tetragonal Mo3 Si3 Ti2 (I4/m), (211) slab by DFT-r2SCAN → γ$_{surf}$ 2.4 J/m²
monoclinic Cu1 Te2 Y1 (P2/m) by r²SCANh → theoretical smallest direct band-gap energy E$_g$,dir 1.36 eV, theoretical band gap with SOC 0.68 eV, volumetric mass density 6.02 g cm⁻³, energy relative to competing phases 16 meV per atom [experimental value: Cu1 Te2 Y1 (low-temperature trigonal, P-3m1): band gap 0.6 eV (ceramic)]
hexagonal Tm1 Zr5 (P$\bar{6}$2m), (0001) slab by DFT-r2SCAN → γ$_{surf}$ 1.7 J/m²
Y$_2$C electride by r²SCAN+rVV10 → volume 23 Å^3/atom [experimental value: volume 22.71 Å³/atom (diffraction)]
tetragonal Nb1 Se1 Ta1 (P4/nmm), (001) slab by vdW-DF-cx → work function φ 4.0 eV
Be8Si8SbAs3P12 (C2) by DFT-HSE06 → theoretical band gap with SOC 1.44 eV, volumetric mass density 3.03 g cm⁻³, energy relative to competing phases 22 meV per atom
monoclinic O5 Te2 (P2$_1$), (001) slab by band alignment in G0W0 (on r²SCAN's bands) → E$_{vac}$ − E$_{VBM}$ at the G0W0 level 8.76 eV, electron affinity from one-shot GW 4.86 eV
tetragonal Dy1 Li3 Pd8 Sn4 (P4/mmm) by RPBE (remark: +0.63 eV on another face) → RPBE adsorption energy of O relative to that of CO -0.048 eV
cubic Co1 Ge53 (F$\bar{4}$3m) by DFT-r2SCAN → maximum on-site magnetic moment 1.44 μB, J$_s$ 0.01 T, magnitude of the spin polarization at the Fermi level 34 %, energy change from FM to the most stable non-FM ordering 93 meV per magnetic atom
orthorhombic Mn3 Ru1 (Cmcm), (221) slab by DFT-r2SCAN → γ$_{surf}$ 2.0 J/m²
A15 V$_3$As by DFT-r2SCAN → shear modulus G 117 GPa, E 297 GPa
tetragonal C1 La5 S4 (I4/m), (001) slab by RPBE (remark: on (001), next to La, at a higher saddle than the lowest, with the bond at 1.20 Å) → transition-state energy E$_{TS}$ for dissociative adsorption of N$_2$ with the RPBE functional 0.257 eV
triclinic Ba18 Mg1 O54 Sr35 (P1) by DFT-r2SCAN → volumetric mass density 5.38 g cm⁻³, energy relative to competing phases 36 meV per atom, cohesive energy per atom 5.22 eV per atom
tetragonal In1 Pd2 Pu2 (P4/mbm) by DFT-r2SCAN → volumetric mass density 11.82 g cm⁻³, energy relative to competing phases -26 meV per atom, cohesive energy per atom 4.10 eV per atom, N(E$_F$) 1.07 per eV per atom
tetragonal Cu1 Ge1 In1 Se4 (I$\bar{4}$) by r²SCAN+rVV10 → K$_0$ 40 GPa
tetragonal B4 O14 Sr5 Te1 (P4/mnc) by DFT-r2SCAN → theoretical smallest direct band-gap energy E$_g$,dir 3.69 eV